Simulation summary

According to HSE06, Ca5Ta4O15 [P-3c1] has a calculated band gap of 4.93 eV. At the G0W0 with spin-orbit coupling level, NaTc12Br25 [P-1] shows a calculated band gap of 2.20 eV. According to HSE06, Ag₂ZrTeO₆ [R3] has a calculated band gap of 2.60 eV. At the HSE06 level, Cu₃TaSe₃S [R3m] shows a calculated band gap of 2.50 eV. According to DD-r2SCANH with spin-orbit coupling, BaAl₂O(BO₃)₂ [R32] has a calculated band gap of 8.83 eV. When it is measured, the optical gap is 6.19 eV. At the HSE06 level, Cd₃TeS₂ [Cmc2₁] shows a calculated band gap of 1.90 eV. According to r2SCANh, Ti15VS32 [R-3m] has a calculated band gap of 0.24 eV. At the r²SCAN level, VFeH [Pmma] shows a calculated band gap of 0.00 eV.